Computed values

Compound & Space group & Case & Theory & Remark & Result & experiment \\
\hline
IrMn(110) & P4/mmm, tetragonal & 3.7 Å thin film & DFT (PBE) & - & E_vac − E_F 4.97 eV & - \\
MgSb2 & P21/m, monoclinic & - & DFT (PBEsol) & - & bulk modulus K 40 GPa & - \\
O2PbSn & P4mm, tetragonal & sheet, 1-layer slab & rev-vdW-DF2 & - & cleaving energy 0.44 J/m2 & - \\
H2O6V2Zr & P-3m1, trigonal & sheet, 2L & MACE-MPA-0+D3(BJ) (machine-learned potential) & - & cleaving energy 0.08 J/m2 & - \\
GeO4Si & C2221, orthorhombic & - & revPBE & doubtful: it includes the strain energy of another functional's geometry & ΔE_mix vs. P41212 SiO2 and P41212 GeO2 12.86 meV per atom & - \\
AlAsInP & R3m, rhombohedral & Ge-on-As substitution (Ge(As)), 1/7 substitution & DFT (LDA) & - & lattice parameter along the a axis 4.046 Å; unit-cell parameter c 19.88 Å; mean dopant–neighbour distance over the 4 closest atoms 2.474 Å; lattice volume change on a per-atom basis 0.250 % & - \\
In3Ga4AlN8 & Pm & - & DFT (PBE) & - & computed widest DOS gap near the Fermi level E_F 0.774 eV; computed HOMO-LUMO gap 0.774 eV & - \\
F4MgZn & Cmmm, orthorhombic & neutral F vacancy defect (Vac(F)) (next to 1 Mg and 2 Zn), in-plane biaxial strain of -2%, (001)-oriented ({001} in the tetragonal setting), supercell size 24 atoms, elemental reference states & DFT (PBE) & doubtful: a missing or small moment may come from starting with too little spin, or none & E_form 5.69 eV & - \\
Se2W & - & neutral Se vacancy defect (Vac(Se)) in a sheet, cell size N_atoms = 36 & DFT (PBE) & - & electron affinity 3.95 eV & - \\
GeSiTi2 & P-6m2, hexagonal & - & DFT (PBEsol) & without LO-TO splitting & maximum zone-center phonon frequency (no LO-TO splitting) 408 cm-1 & - \\
Au4Cd3Zn & R-3m, rhombohedral & - & DFT (PBEsol) & - & DOS within ~0.4 eV of E_F 0.305 states/eV per atom & - \\
MgZn2O3 & C2 & (100) surface, 4.8 Å film & DFT (PBEsol) & - & electron affinity 3.62 eV & - \\
Na2S3 & Cmc21 & - & DFT (PBEsol) & - & volume 20.5 Å^3/atom & - \\
Ag3Na5O4 & I4/mmm, tetragonal & neutral antisite Na on the Ag sublattice (Na(Ag)) (site 1 of 2), cell size N_atoms = 24 & DFT (PBE) & - & average nearest-neighbor outward relaxation at the defect site 0.050 Å; largest displacement of a host atom 0.070 Å & - \\
CsGeBrI2 & Pmm2 & Se substituting for I (site 1 of 3), 25% Se & DFT (PBE) & - & computed HOMO-LUMO gap 0.000 eV & - \\
GaInSe2 & R3m, rhombohedral & - & DFT (LDA) & - & C33 41.22 GPa; C44 13.52 GPa; ν_VRH 0.261 & - \\
MgO2Zn(11-20) & P3m1, trigonal & 4.9 Å thin film & DFT (PBEsol) & - & electron affinity 3.53 eV & - \\
Pt2S2Se4Sn & C2, monoclinic & - & DFT (LDA) & doubtful & conduction-band effective mass 0.67 m0 & - \\
Br2MoO2 & - & sheet & DFT (PBE) & - & valence band maximum below the vacuum level 6.96 eV & - \\
AlGa2Ta & - & (100) film, ~8 Å thick & DFT (PBE) & - & DOS within ~0.2 eV of E_F 0.493 states/eV per atom & - \\
cubic Li3Bi & Fm-3m & - & DFT (PBE) & - & lattice parameter along the a axis 6.727 Å & a = 6.708 Å (powder, X-ray diffraction) \\
Mg4O5Zn(100) & C2/m, monoclinic & 17.2 Å thin film & SCAN & doubtful: it includes the strain energy of another functional's geometry & surface energy γ 3.32 J/m2 & - \\
Ge2STe(010) & Cm, monoclinic & 4.0 Å thin film & DFT (LDA) & - & valence band maximum below the vacuum level 4.94 eV & - \\
rock salt NZr(110) & Fm-3m, cubic & 11.2 Å thin film & SevenNet-0 (machine-learned potential) & - & surface energy γ 2.07 J/m2 & - \\
BaTiO3 & Pm & - & hybrid DFT (HSE06) & - & computed widest DOS gap near the Fermi level E_F 3.258 eV; computed HOMO-LUMO gap 3.258 eV & BaTiO3 (P4mm): band gap 3.2 eV (undoped) \\
CuNi2Zn(110) & Fm-3m, cubic & 6.0 Å thin film & DFT (LDA) & doubtful & DOS within ~0.2 eV of E_F 0.584 states/eV per atom & - \\
Hf2S5Se3Sn2 & Cm, monoclinic & sheet, 2L & HSE03 & - & computed E_g (direct) 0.439 eV & - \\
BaO9Sr2Ti3 & P4/mmm, tetragonal & neutral native O interstitial (O(i)), cell size N_atoms = 30 & DFT (r2SCAN) & doubtful: the cell's symmetry or starting geometry may have kept it from a lower structure & computed widest DOS gap near the Fermi level E_F 1.086 eV; computed HOMO-LUMO gap 1.086 eV & - \\
calcite-type GaBO3 & R-3c & neutral B vacancy, 40-atom cell & HSE06@PBE & - & computed widest DOS gap near the Fermi level E_F 3.183 eV; computed HOMO-LUMO gap 0.916 eV; M_tot per cell 3 μB; maximum local spin moment 0.519 μB & - \\
alpha-quartz O2Si(0001) & P3221, trigonal & 7.3 Å thin film & DFT (r2SCAN) & doubtful: it includes the strain energy of another functional's geometry & surface energy γ 2.58 J/m2 & O2Si (quartz, P3121): mean surface energy 0.78 J/m² (powder) \\
rhombohedral BN & - & sheet, 2L & hybrid DFT (HSE06) & doubtful & valence band maximum below the vacuum level 6.55 eV & - \\
Ge & P-3m1 & neutral O interstitial, 36-atom cell, from the pure elements & SevenNet-l3i5 (machine-learned potential) & - & E_form -1.09 eV & - \\